Calculated properties

| Crystal | Symmetry | Case | Functional | Remark | Result | expt. |
|---|---|---|---|---|---|---|
| orthorhombic TiNiGe$_2$Si$_2$ | F222, #22 | - | SevenNet-0 (machine-learned potential) | - | lowest zone-centre optic mode frequency (negative when imaginary) -32.95 cm-1 | - |
| TaS2 | - | sheet | PW91 | - | lowest zone-centre optic mode frequency (negative when imaginary) 217.6 cm-1 | - |
| BaMgTa2N4 | I-4m2 | - | PET-OMat-S (machine-learned potential) | - | lowest zone-centre optic mode frequency (negative when imaginary) -285.5 cm-1 | - |
| orthorhombic ZrNbMn | Imma, #74 | - | SevenNet-0 (machine-learned potential) | doubtful: it relaxed to a cell whose proportions differ from the given one's by over 8% | lowest zone-centre optic mode frequency (negative when imaginary) -38.50 cm-1 | - |
| rhombohedral ordered Ga$_{0.5}$Al$_{0.5}$N | R$\bar{3}$m, #166 | -1% equibiaxial strain in (0001) | GGA-PBEsol | - | lowest zone-centre optic mode frequency (negative when imaginary) 201.9 cm-1; average high-frequency dielectric constant 6.215; zero-frequency electronic refractive index (directional average) 2.493; n$_e$ − n$_o$ 0.034 | Ga0.5Al0.5N (alloy, P63mc): electronic permittivity = 4.4 (film, in the basal plane, infrared ellipsometry) |
| Mg₂TiGeS₆ | R3, No. 146 | - | MACE-MPA-0 (machine-learned potential) | - | lowest zone-centre optic mode frequency (negative when imaginary) 69.91 cm-1 | - |
| WS$_2$ | - | atomically thin sheet, both in-plane lattice constants changed by +2% | r²SCAN | - | lowest zone-centre optic mode frequency (negative when imaginary) 291.3 cm-1 | - |
| trigonal ordered Cd$_{0.5}$Zn$_{0.5}$Se$_{0.5}$Te$_{0.5}$ | P3m1, #156 | - | GGA-PBEsol | - | lowest zone-centre optic mode frequency (negative when imaginary) 34.60 cm-1 | - |
| VTe$_2$ | - | atomically thin sheet, at the lattice parameters of TaTe$_2$ | GGA-PBE | - | lowest zone-centre optic mode frequency (negative when imaginary) 96.63 cm-1 | - |
| orthorhombic ordered Ta$_{0.5}$Nb$_{0.5}$Bi | Imm2, #44 | - | GGA-PBEsol | - | lowest zone-centre optic mode frequency (negative when imaginary) 81.74 cm-1 | - |
| monoclinic ordered Al$_{0.5}$In$_{0.5}$N | Cm, #8 | +0.75% equibiaxial strain in (001) | GGA-PBEsol | - | lowest zone-centre optic mode frequency (negative when imaginary) 94.09 cm-1 | - |
| rhombohedral ordered CdSe$_{0.5}$Te$_{0.5}$ | R3m, #160 | (0001) plane strained biaxially by +2.4%, remaining dimensions unchanged | PET-OMat-S+D3(BJ) (machine-learned potential) | - | lowest zone-centre optic mode frequency (negative when imaginary) 30.66 cm-1 | - |